Calculated properties

HISS gives skutterudite cobalt triphosphide (on the r2SCAN structure) a theoretical smallest valence-to-conduction band separation at the same k-point of 0.92 eV.

When CoSb3 (Im-3) is measured, the formation enthalpy is -66 kJ/mol (298 K, thermochemical tables). r2SCAN, corrected for spin-orbit coupling gives CoSb3 (Im-3) a formation enthalpy of -0.14 eV per atom.